rev-vdW-DF2 gives Mg5CdIr4Ag2 (space group #139) a DOS within ~0.4 eV of E_F of 0.386 states/eV per atom.
mBEEF gives LaBiInS4Cl (space group Cm) a hole effective mass (harmonic mean over directions) of 1.157 m0.
DFT (PBEsol) predicts that Mo2PtAg (space group #25) has an incompressibility of 250 GPa.
MACE-MPA-0 (machine-learned potential) predicts that Nb4Ni4SiGe3 (space group I4mm) has an incompressibility of 187 GPa.
DFT (r2SCAN) predicts that Zr8AgAuIn2 (space group #12) (+1% isotropic strain within the (001) plane) (remark: without LO-TO splitting) has a highest-frequency Γ mode without LO–TO splitting of 212 cm^-1.
DFT (r2SCAN) predicts that LaPtGa3 (space group #107) has a ρ(300 K) of 26.9 micro-ohm cm.
DFT (PBEsol) predicts that Li2BaSiS4 (space group I-42m) (on the lattice of Li2RaSiS4) has a static dielectric constant of 9.5.
Experimentally, TeO3 (R-3c) has a volume of 11.27 Å³/atom (diffraction). HSE06+D3(BJ) predicts that TeO3 (space group Pnnm) has a cell volume per atom of 11.5 Å³ per atom.